First-principles data

formula, space group, system, method, remark, volume [Å3/atom], experiment
Fe7W, Im-3m, -, PBEsol, -, 11.6, -
GaLaCaO4, "I4mm, #107", -, PBE, -, 13.1, GaLaCaO4 (Pna21): volume = 15.49 Å³/atom (diffraction)
ordered FeS0.75Te0.25, "P4mm, #99", (001)-plane biaxial strain: +1%, PBE+D3(BJ), -, 16.8, -
Al2GaPAs2, "P3m1, #156", -, PBEsol, -, 22.0, -
Ti2Bi2O7, "Fd-3m, #227", -, MACE-MPA-0 (machine-learned potential), -, 12.7, -
K6V6NiO14, R-3, -, PBE+U, -, 13.2, -
Ni2Pt3Fe, "Pmmm, #47", -, PBE, -, 13.6, -
ordered Li3P0.5As0.5, "P-6m2, #187", (10-10)-plane biaxial strain: +3%, PET-MAD-S 1.6 (machine-learned potential), -, 16.1, -
WC-type TaN, -, -, SevenNet-0 (machine-learned potential), -, 10.9, volume = 10.78 Å³/atom (diffraction)
Ti2SrBaO6, "Fm-3m, #225", -0.5% strain applied along the [110] axis, PET-OMAD-S (machine-learned potential), -, 12.1, -
ordered CrSe0.5Te0.5, "P3m1, #156", -, MACE-MPA-0 (machine-learned potential), not the ground state, 21.4, -
Cd6S3SeTe2, "P3m1, #156", (11-20)-plane biaxial strain: +3%, Stillinger-Weber (force field), -, 29.2, -
Ni5PtCoFe, "P4/mmm, #123", +2.4% strain applied along the [110] axis, EAM (force field), -, 11.3, -
Sn8Pd3Au5, "P-3m1, #164", (0001)-plane biaxial strain: -1.5%, r²SCAN, -, 21.4, -
NiPt3GeSi3, "Pm, #6", at 16 gigapascals, PBEsol, -, 13.5, -
SnIn3Au2, "R-3m, #166", "25% unlike-species pairs, R-3m ordering", r²SCAN, -, 24.0, -
Si5C7, Amm2, -, LDA, -, 12.3, -
GeGa2S4, R-3m, at 2 GPa, LDA, -, 17.6, -
Ni2LuLaO6, "Imm2, #44", in the ferromagnetic phase, PBEsol, -, 10.6, -
rock-salt ScSe, Fm-3m, +2.4% uniaxial strain along [111], PBEsol, -, 19.8, unstrained ScSe (Fm-3m): volume = 20.09 Å³/atom (diffraction)
beta-VLiAsO5, -, +0.75% strain applied along the [100] axis, SevenNet-0 (machine-learned potential), -, 12.0, unstrained VLiAsO5 (Pnma): volume = 11.39 Å³/atom (diffraction)
TiBaO3, "Pm, #6", -, PBEsol, -, 12.8, TiBaO3 (R3m): volume = 12.84 Å³/atom (diffraction)
15R-ZnS, -, "initial symmetry R3m, configuration 2", PET-OMat-S (machine-learned potential), -, 20.2, "volume = 19.85 Å³/atom (15-layer polytype, diffraction)"
TiAl2, Cmmm, -, r²SCAN, -, 15.7, volume = 16.09 Å³/atom (diffraction)
CuPdFe2, "P3m1, #156", -, PET-OMat-S (machine-learned potential), -, 12.9, -
Ti2CN, "P4/mmm, #123", -, PET-MAD-S 1.6 (machine-learned potential), -, 9.9, -
GaSc6N7, "C2/m, #12", -, r²SCAN+rVV10, -, 11.1, -
LiIrIn2, Fm-3m, -, PET-MAD-S 1.6 (machine-learned potential), -, 17.0, volume = 16.88 Å³/atom (diffraction)
Al5Cu3Pt2, "P4/mmm, #123", -, EAM (force field), doubtful: it relaxed to a cell whose proportions differ from the given one's by over 8%, 15.0, -
Nb5N6, "P63/mcm, #193", (10-10)-plane biaxial strain: -1.6%, MACE-MPA-0 (machine-learned potential), -, 11.1, unstrained Nb5N6 (P63/mcm): volume = 11.02 Å³/atom (diffraction)
AlIn2AsSb2, "F222, #22", (001)-plane biaxial strain: +1.5%, PET-OMat-S (machine-learned potential), -, 25.7, -
Nb4CP3, "Pmmm, #47", at 20 gigapascals, PET-MAD-S 1.6 (machine-learned potential), -, 13.8, -